formula  symmetry  functional  remark  formation enthalpy [eV/atom]  measured
monoclinic Cu2SSe3SnZn  Cm  mBEEF  doubtful: it includes the strain energy of another functional's geometry  -0.41  -
orthorhombic ordered Ti3Te0.5Se1.5  Amm2  rMS-RPBEl  doubtful: it includes the strain energy of another functional's geometry  -0.81  -
Pt7Cu  Fm-3m  rev-vdW-DF2  -  -0.07  -
monoclinic ordered Ta0.5Nb0.5W  Pm  r²SCAN+SOC  -  -0.04  -
monoclinic BrMgO  C2/m  r²SCAN+D3(BJ)  -  -1.78  -
HfWCu4  F-43m  LDA  doubtful  0.13  -
trigonal Hf3Pt2  P-3m1  HSE06  -  -0.79  -
cubic NO3Y4  Pm-3m  SevenNet-0 (machine-learned potential)  -  -2.54  -
tetragonal Cd2MgS4Zn  P-42m  PBEsol  -  -0.86  -
cubic CaF6He2Sn  Fm-3m  PBEsol  -  -2.45  -
rhombohedral BaO9Sr2W2  R3m  SOGGA11  doubtful: it includes the strain energy of another functional's geometry  -2.27  -
monoclinic CuNbRuW  P2/m  LDA  -  0.10  -
orthorhombic Al2BiIn2P3  Amm2  PBEsol  -  -0.18  -
hexagonal CGaOSc  P6_3mc  MACE-MPA-0 (machine-learned potential)  -  -1.44  -
orthorhombic C4HfNbW2  Cmmm  TM  -  -0.37  -
monoclinic Al2Se3 (aluminum selenide)  Cc  RPA@r²SCAN  -  -1.08  formation enthalpy = -569 kJ/mol (298 K, thermochemical tables)
monoclinic Al3AsInP2Sb  Cm  PBEsol  -  -0.32  -
Ti3Zn2Al  Cmmm  HSE06  -  -0.25  -
MgNiTh2N4  Pmm2  HSE06  -  -0.98  -
monoclinic AsBaH  P2_1/m  r²SCAN  -  -0.91  -
tetragonal BaRbSb  P4/nmm  PBEsol  -  -0.75  -
tetragonal CaMoS4  I4_1/a  LDA  -  -0.99  -
Ni2CuMg3  P-3m1  PET-OMat-S (machine-learned potential)  -  -0.12  -
orthorhombic Al3GaRh4Y2  Amm2  r²SCAN  -  -0.93  -
monoclinic In4N3P  Cm  PBEsol+D3(BJ)  doubtful: it includes the strain energy of another functional's geometry  -0.08  -
trigonal As3In6N2P  P3m1  HSE06  doubtful: it includes the strain energy of another functional's geometry  -0.02  -
tetragonal Ag2CuPt  P4mm  r²SCAN+SOC  -  -0.03  -
tetragonal BaNa2Sb2Sr  P-4m2  r²SCAN  -  -0.98  -
rhombohedral C4Si3Ti  R3m  PBEsol  -  -0.17  -
hexagonal S2Se2TiW  P-6m2  HSE06+D3(BJ)  -  -1.02  -
tetragonal HfPdTiW  P4mm  r²SCAN  -  -0.35  -
tetragonal As2La2Ni  I4/mmm  PBEsol  -  -0.97  -